{"compound": "cubic AlN", "space_group": "No. 216", "expt.": "zone-centre TO phonon = 655 cm⁻¹ (zincblende)", "method": "SCAN", "Γ-point TO mode frequency [cm⁻¹]": 670}
{"compound": "CrAs", "space_group": "Pnma", "method": "r2SCAN+D4", "single-crystal elastic constant C33 [GPa]": 154, "single-crystal elastic constant C44 [GPa]": 105, "single-crystal elastic constant C66 [GPa]": 56.9}
{"compound": "monoclinic KPb₂Cl₅", "space_group": "No. 14", "method": "B3LYP", "highest vibrational frequency at Γ including longitudinal-transverse optical splitting [cm⁻¹]": 222}
{"compound": "B2 YCu", "method": "r2SCAN", "binding energy per atom relative to free atoms [eV atom⁻¹]": 4.24}
{"compound": "L12 FePd₃", "expt.": "ordered moment = 2.7 μB (Cu3Au type, for Fe), ordered moment = 0.51 μB (Cu3Au type, for Pd, 300 K, neutron diffraction and magnetization)", "method": "r2SCAN+D3", "spin moment of iron [Bohr magnetons]": 3.55, "spin moment of palladium [Bohr magnetons]": 0.36}
{"compound": "rhombohedral CsGeCl3", "space_group": "R3m", "system": "on the r2SCAN+rVV10 structure", "method": "r2SCAN0", "calculated minimum direct band gap [eV]": 3.28}
{"compound": "cubic LiH", "space_group": "No. 225", "expt.": "a = 4.08 Å (NaCl type, 298 K)", "method": "MS2", "unit-cell edge length a [Å]": 3.965}
{"compound": "EuCdGeS4", "space_group": "Ama2", "method": "PBEsol", "cell volume per atom [Å³ per atom]": 22.8}
{"compound": "Gd5Si3", "space_group": "P63/mcm", "expt.": "a = 8.51 Å", "method": "vdW-DF-cx", "unit-cell edge length a [Å]": 8.509, "c-axis lattice parameter [Å]": 6.297}
{"compound": "half-Heusler TiNiSb", "method": "MS2", "net magnetization [μB/atom]": 0.00}
{"compound": "HoPt3", "space_group": "Pm-3m", "expt.": "volume = 16.78 Å³/atom (diffraction)", "method": "revTPSS", "cell volume per atom [Å³ per atom]": 16.6}
{"compound": "orthorhombic CdSb", "space_group": "No. 61", "expt.": "volume = 28.46 Å³/atom (diffraction)", "method": "BLYP", "cell volume per atom [Å³ per atom]": 33.1}
{"compound": "chalcopyrite ZnSnAs₂", "space_group": "No. 122", "expt.": "formation enthalpy = -58.6 kJ/mol, or -0.152 eV/atom", "method": "HSE06+D3", "heat of formation [eV atom⁻¹]": -0.22}
{"compound": "anti-ReO3 Cu₃N", "system": "on the r2SCAN structure", "expt.": "Cu3N (Pm-3m): smallest direct gap = 2.21 eV (film, deposited in pure N2 at 3.5 Pa, Tauc plot)", "method": "r2SCANh", "calculated minimum direct band gap [eV]": 1.43}
{"compound": "α-P₄S₃", "expt.": "a = 10.456, b = 9.548, c = 13.625 Å (diffraction, on the paper's own axes)", "method": "optB86b-vdW", "unit-cell edge length a [Å]": 10.409, "unit-cell edge length b [Å]": 9.520, "c-axis lattice parameter [Å]": 13.581}
{"compound": "pyrite FeS₂", "expt.": "longitudinal speed of sound = 7.865 km/s (295 K, Voigt-Reuss-Hill average of measured elastic constants), Debye temperature = 630 K (calorimetric, Debye fit near T/theta = 0.3)", "method": "r2SCAN", "longitudinal sound speed [km/s]": 8.22, "Debye temperature (ΘD) [K]": 737}
{"compound": "AlSb", "space_group": "F-43m", "expt.": "zone-centre TO phonon = 318.8 cm⁻¹ (zincblende, 300 K, infrared reflection or Raman)", "method": "rVV10", "Γ-point TO mode frequency [cm⁻¹]": 300}
{"compound": "hexagonal CrH", "space_group": "P63/mmc", "expt.": "a = 2.719, c = 4.433 Å (powder, 8 K, neutron diffraction)", "method": "revTPSS", "unit-cell edge length a [Å]": 2.653, "c-axis lattice parameter [Å]": 4.320}
{"compound": "eta-AuSn4", "space_group": "Ccce", "expt.": "a = 6.547, b = 11.757, c = 6.496 Å (X-ray diffraction, on the paper's own axes)", "method": "rev-vdW-DF2", "unit-cell edge length a [Å]": 6.616, "unit-cell edge length b [Å]": 11.847, "c-axis lattice parameter [Å]": 6.591}
{"compound": "hexagonal WB₄", "space_group": "No. 194", "method": "PBE+D3", "cell volume per atom [Å³ per atom]": 8.1}
{"compound": "CsCl-type ScRu", "expt.": "a = 3.203 Å (CsCl type)", "method": "B3LYP", "unit-cell edge length a [Å]": 3.221}
{"compound": "rhombohedral MnPSe₃", "space_group": "No. 148", "system": "on the r2SCAN+rVV10 structure", "expt.": "band gap = 2.27 eV (rhombohedral van der Waals layered, optical absorption)", "method": "r2SCAN+rVV10 with independent particles and HSE06's gap, where absorption reaches 1 per μm", "calculated Eg^opt [eV]": 2.46}
{"compound": "A15 Mo₃Ga", "space_group": "No. 223", "expt.": "a = 4.94 Å (A15)", "method": "revPBE+D3", "unit-cell edge length a [Å]": 4.888}
{"compound": "1T-SnSe₂", "expt.": "volume = 25.73 Å³/atom (diffraction)", "method": "r2SCAN+D4", "cell volume per atom [Å³ per atom]": 26.6}